Simulation summary

DFT (PBEsol) gives hexagonal ordered Ta0.5Nb0.5Co2 (space group P6_3mc) (NM calculation) a volume of 12.2 Å³/atom.

MACE-MPA-0 (machine-learned potential) predicts that trigonal VPd4Si5 (space group P3m1) has an elastic constant C44 of 30.25 GPa and a Poisson's ratio (Hill average) of 0.434.

r2SCAN meta-GGA predicts that FePO4 (space group C2) (remark: doubtful: it includes the strain energy of another functional's geometry) has a formation energy of -2.02 eV/atom. In the lab, FePO4 (phase not stated) shows a formation enthalpy of -1297 kJ/mol, or -2.24 eV/atom.

MS-PBEl gives La3Ru2Ge3 (space group C2/m) (remark: doubtful: it includes the strain energy of another functional's geometry) a formation energy of -0.63 eV/atom.

BEEF-vdW predicts that trigonal Pd6PtGe4 (space group P3m1) has a calculated band gap of 0.00 eV.

r2SCAN meta-GGA gives Ba2Sc2O5 (space group P4/mmm) (at 20 GPa) a volume of 13.8 Å³/atom.

r²SCAN+D3(BJ) gives COS (space group R3m) (+1% biaxial strain in the (10-10) plane) a calculated band gap of 5.13 eV.

PET-OMAD-S (machine-learned potential) predicts that W3Si4 (space group I4/mmm) has a lowest optical phonon at the zone centre (negative if imaginary) of 115.1 cm⁻¹.

PET-MAD-S 1.6 (machine-learned potential) predicts that MoSiGe (space group P3212) (-0.75% biaxial strain in the (11-20) plane) has a volume of 13.9 Å³/atom.

HSE06 hybrid DFT predicts that CsMnC3N3 (space group Fm-3m) (-2.25% uniaxial strain along [111]) has a largest spin moment on one atom of 1.800 μB.

r2SCAN meta-GGA gives monoclinic HfZrMo4O16 (space group C2) (-1% (001) biaxial strain) a calculated band gap of 3.27 eV.

r²SCAN+D3(BJ) gives HgBr2 (space group Cmc21) (at 3 GPa) a lattice constant a of 3.963 Å, a lattice constant c of 11.85 Å, a density of 7.425 g/cm³, a mean distance to the nearest neighbour of 2.793 Å, a shortest distance from Br to its first shell of neighbours of 2.792 Å and a longest distance from Br to its first shell of neighbours of 2.794 Å. Experiment gives HgBr2 (Cmc21) a = 4.628, b = 6.802, c = 12.476 Å (on the paper's own axes). Experiment gives HgBr2 (rhombic, Cmc21) at ambient pressure a density of 6.109 g/cm³ (298 K).

LAK gives tetragonal InAl4As4Sb (space group I-4m2) (+1.6% (001) biaxial strain) an electron effective mass of 0.18 m_e.

DFT (PBEsol) gives orthorhombic LaAuSbBi (space group Pmm2) (-3% [001] uniaxial strain) a volume of 25.9 Å³/atom.

PET-OMat-S (machine-learned potential) gives trigonal RhAgNiAl5 (space group P3m1) a volume of 15.5 Å³/atom.

DFT (PBEsol) gives Ta2N (space group P-31m) (-1.2% uniaxial strain along [1-100]) a volume of 13.0 Å³/atom.

WC predicts that tetragonal TiZnMg2 (space group P4/mmm) has a volume of 17.6 Å³/atom.

r2SCAN meta-GGA gives hexagonal SrHOF (space group P6_3mc) a volume of 13.3 Å³/atom.

HSE06 hybrid DFT predicts that trigonal Co2BiO6 (space group P-31m) has a magnetic moment of 0.11 μB/atom.

DFT-LDA gives TlVS2O8 (space group C2/m) a density of states within about 0.4 eV of the Fermi level of 0.288 states/eV per atom, a spin polarisation near the Fermi level of 100 % and a largest spin moment on one atom of 1.826 μB.

HLE16 gives cubic ordered Mg0.75Zn0.25S (space group P-43m) an electron effective mass of 0.35 m_e.

BLYP gives PtRhNiAl3 (space group P4mm) (-1.2% uniaxial strain along [110]) a density of states within about 0.2 eV of the Fermi level of 0.338 states/eV per atom.

r²SCAN+rVV10 predicts that hexagonal Y3PdNiCuSi3 (space group P-6) (-1.2% (0001) biaxial strain) has a volume of 17.3 Å³/atom.

HISS predicts that orthorhombic Y2Ga3 (space group Cmcm) has a density of states within about 0.2 eV of the Fermi level of 0.358 states/eV per atom.